{"formula": "tetragonal Al1 Ca1 Pd1 Si2", "sg": "I4̄m2", "xc": "optB88-vdW", "cell volume per atom [Å^3/atom]": 17.8}
{"formula": "tetragonal O3 W1", "sg": "P4̄2₁m", "xc": "r²SCAN", "cell volume per atom [Å^3/atom]": 13.9, "expt.": "O3 W1 (P21/c): volume 13.24 Å³/atom (diffraction)"}
{"formula": "cubic S1 Ta3", "sg": "Pm3̄n", "xc": "HSE", "cell volume per atom [Å^3/atom]": 16.3}
{"formula": "LiBaOH", "sg": "P4/nmm", "xc": "SevenNet-l3i5 (machine-learned potential)", "cell volume per atom [Å^3/atom]": 15.2}